## Si2AsP, neutral As vacancy defect (Vac(As)) (site 3 of 3) in a sheet, periodic cell with 36 atoms
HSE03 results
maximum site-projected spin moment: 0.144 μB

## TaW2Mo2N5 (P-6m2)
r²SCAN results
electronic density of states near the Fermi level (within about 0.4 eV): 0.479 states/eV per atom

## orthorhombic zinc monoarsenide, (100) face, 8.6 Å slab
PBEsol+U results
remark: doubtful: it includes the strain energy of another functional's geometry
surface energy σ: 0.65 J/m2

## monoclinic Bi4Sb4S6Te5Se (Pm)
PBE+D3 results
formation energy from the elements: -0.22 eV/atom

## Sr2HfZrO6 (I4/m)
PBE results
formation energy from the elements: -3.36 eV/atom

## monoclinic Pb5SnSe6 (P2/m), In replacing Pb (In(Pb)) (site 3 of 3), substituted fraction x = 1/10
PET-OMat-S (machine-learned potential) results
energy of substitution: 0.39 eV

## cubic Th3ScAs4 (Pm-3m)
LDA (VWN) results
remark: doubtful: it includes the strain energy of another functional's geometry
ΔH_mix relative to ThAs (Fm-3m) and ScAs (Fm-3m): 81.09 meV atom⁻¹

## AuCu3-type YPt3, neutral Pt vacancy defect (Vac(Pt)), supercell of 32 atoms, under platinum-rich conditions
PET-OMat-S (machine-learned potential) results
energy of formation: 1.56 eV

## trigonal HgCd2S2Se (P3m1), (11-20) face, 4.2 Å slab
HSEsol results
computed band-gap energy: 2.62 eV

## SrCu2S2 (I4/mmm)
BLYP results
computed lowest direct band-gap energy E_dir: 0.939 eV

## wurtzite aluminum antimonide, (10-10) face, 7.6 Å slab
HSE06@PBE results
electron affinity χ: 3.53 eV
measured: AlSb (cubic, F-43m): electron affinity = 3.6 eV

## trigonal Al2GaP2As (P3m1), (11-20) face, 7.8 Å slab
PW91 results
remark: doubtful: it includes the strain energy of another functional's geometry
surface energy σ: 0.76 J/m2

## orthorhombic NbWMo2S8 (Pmm2), neutral S vacancy defect (Vac(S)) (site 4 of 4), 24-atom cell, chemical potentials of the pure elements
SevenNet-l3i5 (machine-learned potential) results
remark: doubtful: it includes the strain energy of another functional's geometry
energy of formation: 2.14 eV

## BiSbSeTe2 (R3m), sheet, 2 layers
PBE0@PBE results
remark: doubtful
ionization potential: 5.28 eV

## SrPbHfTiO6 (I-4)
LDA+U results
remark: doubtful
hole conductivity effective mass (directional harmonic mean): 1.148 m0

## NbMnGe (P-62m), (10-10) surface, 5.5 Å film
LDA results
surface energy σ: 2.86 J/m2

## Rh (rhodium metal), slab cut parallel to the (11-20) plane, roughly 8 angstroms thick
PBE results
E_vac − EF: 4.55 eV

## Sn2SiGe3 (Cm), (010) surface, 6.3 Å film, hydrogen-capped
PBE+D3(BJ) results
ionization potential: 4.75 eV

## monoclinic TaNbO5 (Cm), (010) face, 7.7 Å slab
AM05 results
computed band-gap energy: 2.29 eV

## hexagonal Na6MnTe4 (P63mc), Sb replacing Te (Sb(Te)) (7-fold site), 12.5% Sb doping
PBEsol results
unit cell dimension a: 10.06 Å
c lattice constant: 7.361 Å
average distance from the impurity site to its closest neighbour: 2.597 Å
relative variation of the volume per atom: -1.245 %

## GaAl4As5 (Imm2), (100) surface, 8.1 Å film
PBE results
average nearest-neighbor distance: 2.462 Å
geometric slab thickness excluding atomic radii: 6.602 Å
closest atom–atom distance: 2.448 Å

## PbSnCl4, two-dimensional (2D) nanosheet
HSE06@PBE results
ionization potential: 7.45 eV

## trigonal Ga2AlAs3 (P3m1), (11-20) face, 8.0 Å slab
HSE06@PBE results
computed band-gap energy: 1.72 eV

## monoclinic Ag2CuSn (P21/m)
PET-OMAD-S (machine-learned potential) results
formation energy from the elements: 0.00 eV/atom

## trigonal CsRb2Sn3I9 (P-3m1)
PBE results
hole conductivity effective mass (directional harmonic mean): 0.044 m0

## orthorhombic ZrGeTe4 (Cmc21), (110) face, 7.7 Å slab
HSE06@PBE results
computed band-gap energy: 1.18 eV
measured: ZrGeTe4 (Cmc21): optical gap = 0.5 eV (roughly, an indirect gap, at room temperature, from a Tauc plot, on bulk flakes)

## trigonal ScGaN2 (P3m1)
PBEsol results
formation energy from the elements: -1.13 eV/atom

## Hf2S (P63/mmc), (10-10) surface, 8.8 Å film
vdW-DF-cx results
remark: doubtful: it includes the strain energy of another functional's geometry
surface energy σ: 2.51 J/m2

## lonsdaleite (carbon), (10-11) face, H-capped slab of thickness 8.7 Å
WC results
remark: doubtful: it includes the strain energy of another functional's geometry
surface formation energy with respect to the bulk and H2 molecules: -0.937 J/m2

## Hf3Ge3N4O6 (Amm2)
r2SCAN+rVV10 results
formation energy from the elements: -1.87 eV/atom

## rhombohedral Mg6P3Br2Cl (R32)
PET-OMAD-S+D3(BJ) (machine-learned potential) results
bulk elastic modulus: 52 GPa

## Li4Cl3I (R-3m)
PBE results
unit cell dimension a: 3.827 Å
c lattice constant: 37.08 Å
ρ: 2.764 g/cm³
average nearest-neighbor distance: 2.668 Å
average distance between I and its 6 nearest neighbours: 2.883 Å